First-principles data

- Si2CO6 (space group C2), at 5 GPa: HSE06@PBE calculated min. direct gap 8.732 eV
- HgSO4 (space group Pmn2_1, No. 31), in the CdSO4 lattice: DFT (PBE) calculated min. direct gap 2.418 eV
- Sc2O3 (space group R3m, No. 160), +2.4% [11-20] uniaxial strain: WC calculated min. direct gap 3.491 eV; vs expt.: unstrained Sc2O3 (Ia-3): band gap 6.3 eV
- PbSiP2 (space group R3m, No. 160), under 4 GPa pressure: PBE0 calculated min. direct gap 2.106 eV
- SnTiSr2O6 (space group Amm2, No. 38), in the Ba2TiSnO6 lattice: HSEsol calculated min. direct gap 4.500 eV
- ScYO3 (space group P6_3/mmc, No. 194): DFT (PBE) calculated min. direct gap 3.264 eV
- HfSi3O8 (space group P2/m, No. 10): DFT (LDA) calculated min. direct gap 1.675 eV
- ordered Ge0.25Si0.75O2 (space group P321, No. 150): DFT (PBE) calculated min. direct gap 4.601 eV
- Sr2GeTiO6 (space group P-3m1, No. 164): HSE03 calculated min. direct gap 3.904 eV
- InKS2 (space group R-3m, No. 166): DFT (PBEsol) calculated min. direct gap 2.128 eV
- pyrite-type RuS2: GW (G₀W₀@PBE) calculated min. direct gap 0.736 eV; vs expt.: smallest direct gap 1.85 eV
- NbNaO3 (space group Amm2, No. 38): PBE0 calculated min. direct gap 5.114 eV; vs expt.: NbNaO3 (Pbcm): smallest direct gap 4.45 eV (295 K, spectroscopic ellipsometry)